ordered Mg0.8Zn0.2S [I-4m2] was studied in r2SCAN+rVV10, where its reciprocal of the direction-averaged inverse hole effective mass equals 0.817 m_e.
Within MACE-MPA-0 (machine-learned potential), Sc4PdNi2Cu [R-3m] (+0.5% biaxial strain in the (10-10) plane) is found to have an average volume per atom of 17.0 Å3/atom.
Within HSE06+D3(BJ), InHAt2 [P63/mmc] (remark: doubtful: it includes the strain energy of another functional's geometry) is found to have a formation energy from the elements of -0.01 eV per atom.
Within r2SCAN meta-GGA, ordered Ge0.25Sn0.5Si0.25 [Cm] is found to have an average volume per atom of 29.6 Å3/atom.
the zirconium aluminum silicide ZrAl2Si [I-4m2] was studied in TPSS, where its formation energy from the elements equals -0.49 eV per atom.
Bi2Se2Te [Immm] was studied in GFN1-xTB (tight binding), where its average volume per atom equals 29.8 Å3/atom. Measurements on Bi2Se2Te (R-3m) find a volume of 29.43 Å³/atom (diffraction).
low quartz (silica) ((0001) in-plane biaxial strain of +1%) was studied in r2SCAN meta-GGA (remark: without LO-TO splitting), where its highest-frequency Γ mode without LO–TO splitting equals 1165 cm⁻¹. In experiments on unstrained SiO2 (P3221), the highest zone-centre phonon is 1157 cm⁻¹ (1.5 K, infrared reflectivity fit).
Within PET-MAD-S 1.6 (machine-learned potential), the lithium sodium bismuth bromide LiNa2BiBr6 [R3] is found to have an elastic stiffness coefficient c44 of 5.02 GPa, a Poisson's ratio (Voigt–Reuss–Hill average) of 0.266, an aggregate compressional wave velocity VP of 2.315 km/s, a transverse wave speed cT in a polycrystalline solid of 1.308 km/s and a Debye characteristic temperature from elastic data of 137.5 K.